Computed values

| Formula | Symmetry | measured | Theory | Result |
|---|---|---|---|---|
| Ca2SnSe4 | Cmmm | - | r2SCAN+rVV10 | calculated Kane energy parameter of the lowest vertical band-to-band transition 0.46 eV |
| Rb₃BiBr₆ | P4₂/m | - | r2SCAN, of the electrons alone | birefringence Δn 0.005; optical index n 1.834 |
| SrTaF₇ | P2₁/m | - | HSE06 | calculated band gap E_g 7.89 eV |
| AuAsSe | Pca2₁ | - | HSE06 | calculated band gap E_g 0.82 eV |
| Mg(ClO₂)₂ | P1̄ | - | the RPA on parting layers (on PBE's orbitals, with r2SCAN+rVV10's spacing and relaxation) | E_exf (RPA) 12.6 meV Å⁻² |
| half-Heusler YPtSb | - | band gap = 0.16 eV (high-temperature resistivity) | r2SCAN | calculated E_g (direct) 0.46 eV |
| B2 AuZn | Pm-3m | bulk modulus = 131.5 GPa (single crystal, from measured elastic constants) | PBEsol, Reuss's bound at 300 K | PBEsol Reuss bulk modulus K_R at 300 K 128 GPa |
| PbSnCl₄ | P2₁/m | - | r2SCAN+rVV10 | net magnetic moment μ 0.00 Bohr magnetons per atom |
| RbNaPb2Te3 | R3m | - | r2SCAN | density ρ 5.81 g/cm^3; E_hull (compound itself excluded from the hull) 56 meV/atom; energy of cohesion 2.79 eV/atom |
| Cu2AgAu7AlO2 | P3m1 | - | r2SCAN+rVV10 | free-carrier plasma frequency along the direction where it is highest 7.89 eV; plasma frequency anisotropy (ω_p,max − ω_p,min) 7.22 eV |
| LiNi₂CrO₄ | Cmmm | - | a learned potential, Reuss's bound at 300 K, on a structure that the potential relaxed and DFT didn't | K_R (300 K, MLIP) 171 GPa |
| Ir₂ZrSi | P6₃/mmc | - | r2SCAN | V/N 16.1 A^3/atom |